DFT results

We ran SG4 on SrRu₂O₆ [P3̄1m] and found that its calculated gap between filled and empty levels is 0.000 eV. We ran rigid-ion Morse (force field) on Al₂O₃ [P2₁/c] and found that its volume is 9 Å³/atom. When Al2O3 (R-3c) is measured, the volume is 8.47 Å³/atom (diffraction). We ran HSE06 on the (110) surface of MgScNi [P4/mmm] (9.0 Å film) (remark: doubtful: it includes the strain energy of another functional's geometry) and found that its surface energy is 1.2 J/m2. We ran r2SCAN+rVV10 on a neutral vacancy on the silicon sublattice (VSi) in Sc₂CoSi₂ [P4/mbm] (30-atom supercell) and found that its density of states within about 0.4 eV of the Fermi level is 0.742 states/eV per atom. When CdZn₃S₂Te₂ [Cm] is calculated with r²SCAN, the lattice constant a is 28.22 Å, the lattice constant b is 4.135 Å and the lattice constant c is 7.204 Å. We ran HSE03 on a titanium dopant on a scandium site (TiSc) in Sc₄MoAl₃ [I4/mmm] (with 5% titanium) (remark: doubtful: the average over energy may be far from the value at the Fermi level itself, and can even change the other way) and found that its density of states within about 0.4 eV of the Fermi level is 0.395 states/eV per atom. When Li₂Mg₂BiAs [P4̄m2] is calculated with PBEsol, the formation energy is -0.6 eV/atom. When HgSbP [P3m1] is calculated with r²SCAN (remark: doubtful: it relaxed to a cell whose proportions differ from the given one's by over 8%), the density of states within about 0.2 eV of the Fermi level is 0.251 states/eV per atom and the mean Fermi velocity is 8.263 10⁵ m/s. When a (110) film of Zr3AlN (about 10 Å thick, with In for the outermost Al) is calculated with HISS, the work function is 3.4 eV. When a 2D form of HfZrS₂Se₂ [C2/m] (5 ML) is calculated with HSE03, the calculated band gap is 1.2 eV. When a lead dopant on a gallium site (PbGa) in In₃GaNAs₃ [P1] (substitution level 1/4) is calculated with r²SCAN, the lattice constant a is 4.088 Å, the lattice constant b is 7.033 Å, the lattice constant c is 7.096 Å, the mean distance from the doped site to its nearest neighbour is 2.321 Å and the change in volume per atom is 2.643 %. When LaPo [Fm3̄m] is calculated with PBEsol, the bulk modulus is 55 GPa. When a (001)-oriented PtCu₅Zn₆ surface [Immm] (11.5 Å thick film) is calculated with r²SCAN, the surface energy is 1.5 J/m2. We ran PET-OMAD-S (machine-learned potential) on neutral antisite platinum on the gold sublattice (PtAu) in Sr₃Pt₇Au₂ [C2/m] (36-atom supercell, elemental reference states) and found that its formation energy is 0.0 eV. When a (110)-oriented MgPtIn surface [I4mm] (14.7 Å thick film) is calculated with HSE06, the density of states within about 0.2 eV of the Fermi level is 0.289 states/eV per atom. When a (010)-oriented Cu₂HgSiSeTe₃ surface [Cm] (12.8 Å thick film) is calculated with HSEsol (remark: doubtful: the cells may differ in a second way, such as a distortion that only some of them made, so their differences needn't come from the stated change), the ionization potential is 5.8 eV.